{"compound": "6H-BaRuO₃", "system": "N_O center (site 1 of 2), 1/18 substitution", "method": "r2SCAN", "lattice constant a [Å]": 5.722, "lattice constant c [Å]": 14.03, "mean distance from the doped site to its 2 nearest neighbours [Å]": 1.886, "change in volume per atom [%]": 0.494}
{"compound": "IrSn₂", "space_group": "Fm3̄m", "method": "r2SCAN", "lattice constant a [Å]": 6.368, "density [g/cm³]": 11.05, "mean distance to the nearest neighbour [Å]": 2.758, "shortest distance between two atoms [Å]": 2.758, "measured": "a = 6.338 Å (fluorite type)"}
{"compound": "RhPtGe", "space_group": "F4̄3m", "method": "r2SCAN", "lattice constant a [Å]": 5.753}
{"compound": "WAl₅", "space_group": "P6₃22", "system": "Ir_Al center (site 3 of 3), 1/30 substitution", "method": "r2SCAN", "lattice constant a [Å]": 4.841, "lattice constant c [Å]": 8.885, "mean distance from the doped site to its 12 nearest neighbours [Å]": 2.740, "change in volume per atom [%]": -0.431}
{"compound": "TaPd₂", "space_group": "Immm", "method": "r2SCAN", "remark": "doubtful: the k-mesh, or the interpolation on it, may be too coarse", "lattice constant a [Å]": 2.874, "lattice constant b [Å]": 3.843, "measured": "a = 2.896, b = 3.79, c = 8.397 Å (diffraction, on the paper's own axes)"}
{"compound": "Pt₂Ga₂Al", "space_group": "P3̄m1", "system": "Sn_Ga center, 1/18 substitution", "method": "r2SCAN", "lattice constant a [Å]": 4.263, "lattice constant c [Å]": 5.191, "mean distance from the doped site to its 11 nearest neighbours [Å]": 2.897, "change in volume per atom [%]": 1.061}
{"compound": "AgHgSI", "space_group": "Pmma", "system": "Te_I center (6-fold site), 1/8 substitution", "method": "r2SCAN", "lattice constant a [Å]": 9.964, "lattice constant b [Å]": 4.657, "lattice constant c [Å]": 10.18, "mean distance from the doped site to its 6 nearest neighbours [Å]": 3.164, "change in volume per atom [%]": -1.173}
{"compound": "LaCuS2", "space_group": "P21/c", "system": "Sb substituting for S (3-fold site), 1 in 16", "method": "r2SCAN", "lattice constant a [Å]": 6.564, "lattice constant b [Å]": 7.478, "lattice constant c [Å]": 7.101, "mean distance from the doped site to its 3 nearest neighbours [Å]": 2.593, "change in volume per atom [%]": 4.311}
{"compound": "Zr₂TiNbN₄", "space_group": "P6̄m2", "method": "r2SCAN", "lattice constant a [Å]": 3.066, "lattice constant c [Å]": 10.85}
{"compound": "ε-Fe₅Al₈", "system": "Os_Fe center (13-fold site), 1/10 substitution", "method": "PBEsol", "lattice constant a [Å]": 8.765, "mean distance from the doped site to its 13 nearest neighbours [Å]": 2.689, "change in volume per atom [%]": 1.368}
{"compound": "Mn4RuCo3", "space_group": "Pmmm", "method": "r2SCAN", "lattice constant a [Å]": 2.872, "lattice constant b [Å]": 4.098, "lattice constant c [Å]": 8.168}
{"compound": "Ir₃Si", "space_group": "I4/mcm", "system": "Hf_Ir center (13-fold site), 1/24 substitution", "method": "r2SCAN", "lattice constant a [Å]": 5.278, "lattice constant c [Å]": 8.001, "mean distance from the doped site to its 13 nearest neighbours [Å]": 2.781, "change in volume per atom [%]": 1.575}
{"compound": "Ni2PO5", "space_group": "Fddd", "system": "As substituting for P, 1 in 4", "method": "PBEsol", "lattice constant a [Å]": 7.523, "lattice constant b [Å]": 7.563, "lattice constant c [Å]": 11.72, "mean distance from the doped site to its 4 nearest neighbours [Å]": 1.691, "change in volume per atom [%]": 2.120}
{"compound": "RuH", "space_group": "Fm-3m", "method": "r2SCAN", "lattice constant a [Å]": 3.970}
{"compound": "epsilon-Ti₂N", "system": "Ta_Ti center, 1/16 substitution", "method": "r2SCAN", "lattice constant a [Å]": 4.948, "lattice constant c [Å]": 3.027, "mean distance from the doped site to its 3 nearest neighbours [Å]": 2.113, "change in volume per atom [%]": 0.624}
{"compound": "HfCrP", "system": "(001)-oriented slab, thickness t ≈ 8 Å", "method": "PBEsol", "lattice constant a [Å]": 3.578, "lattice constant b [Å]": 6.301, "mean distance to the nearest neighbour [Å]": 2.454, "height between the outermost atoms [Å]": 6.089}
{"compound": "nevskite (BiSe)", "system": "Nb_Bi center (site 1 of 3), 1/18 substitution", "method": "r2SCAN+D3(BJ)", "lattice constant a [Å]": 4.186, "lattice constant c [Å]": 23.38, "mean distance from the doped site to its 6 nearest neighbours [Å]": 2.710, "change in volume per atom [%]": -1.326}
{"compound": "Sc₃PdGa₅", "space_group": "P31m", "method": "r2SCAN", "lattice constant a [Å]": 6.622, "lattice constant c [Å]": 4.113}
{"compound": "Cd₅HgSSe₅", "space_group": "R3", "method": "r2SCAN", "lattice constant a [Å]": 7.471, "lattice constant c [Å]": 21.12}
{"compound": "chalcopyrite ZnSiAs₂", "system": "Se_Zn center, 1/10 substitution", "method": "HSE06", "lattice constant a [Å]": 5.689, "lattice constant c [Å]": 10.86, "mean distance from the doped site to its 4 nearest neighbours [Å]": 2.724, "change in volume per atom [%]": 1.379}
{"compound": "TiTaWMo", "space_group": "F4̄3m", "method": "r2SCAN", "lattice constant a [Å]": 6.386}
{"compound": "tetragonal GeO₂", "system": "Nb_Ge center, 1/16 substitution", "method": "r2SCAN", "lattice constant a [Å]": 4.427, "lattice constant c [Å]": 2.901, "mean distance from the doped site to its 6 nearest neighbours [Å]": 2.007, "change in volume per atom [%]": 1.832}
{"compound": "SrS₃", "system": "(100)-oriented slab, thickness t ≈ 13 Å", "method": "PBEsol", "lattice constant a [Å]": 3.855, "lattice constant b [Å]": 6.645, "mean distance to the nearest neighbour [Å]": 2.308, "height between the outermost atoms [Å]": 12.57}
{"compound": "PdNiCuSn", "space_group": "I4̄m2", "method": "r2SCAN", "lattice constant a [Å]": 3.935, "lattice constant c [Å]": 7.328}
{"compound": "TiCrC", "space_group": "R3m", "method": "r2SCAN", "lattice constant a [Å]": 2.975, "lattice constant c [Å]": 13.24}
{"compound": "ordered Hf₀.₅Ti₀.₅NiGe", "space_group": "Cm", "method": "HSE06", "lattice constant a [Å]": 4.033, "lattice constant c [Å]": 19.80, "density [g/cm³]": 8.734, "mean distance to the nearest neighbour [Å]": 2.425, "mean distance from Ge to its 4 nearest neighbours [Å]": 2.472}
{"compound": "Pb3SnSSe3", "space_group": "P1", "method": "HSE06", "lattice constant a [Å]": 4.302, "lattice constant b [Å]": 7.473, "lattice constant c [Å]": 7.485}
{"compound": "2H-WSe2", "space_group": "P63/mmc", "system": "Hf substituting for W, 1 in 8", "method": "r2SCAN+rVV10", "lattice constant a [Å]": 3.346, "lattice constant c [Å]": 13.01, "mean distance from the doped site to its 6 nearest neighbours [Å]": 2.605, "change in volume per atom [%]": 1.654}
{"compound": "BeLa₃AlS₇", "space_group": "P6₃", "method": "HSE06", "lattice constant a [Å]": 10.16, "lattice constant c [Å]": 5.991}
{"compound": "TaNiCuZn", "space_group": "F4̄3m", "system": "Co_Zn center, 1/8 substitution", "method": "r2SCAN", "lattice constant a [Å]": 5.938, "mean distance from the doped site to its 8 nearest neighbours [Å]": 2.601, "change in volume per atom [%]": -0.371}
{"compound": "PtPd₃Ni₄Si₈", "space_group": "Pm", "system": "Al_Ni center (10-fold site), 1/8 substitution", "method": "r2SCAN", "lattice constant a [Å]": 5.394, "lattice constant b [Å]": 6.866, "lattice constant c [Å]": 5.882, "mean distance from the doped site to its 10 nearest neighbours [Å]": 2.600, "change in volume per atom [%]": 1.993}
{"compound": "Ga₇As₂Sb₅", "space_group": "I4̄m2", "system": "Te_Sb center (site 3 of 3), 1/10 substitution", "method": "r2SCAN", "lattice constant a [Å]": 4.276, "mean distance from the doped site to its 4 nearest neighbours [Å]": 2.740, "change in volume per atom [%]": 1.391}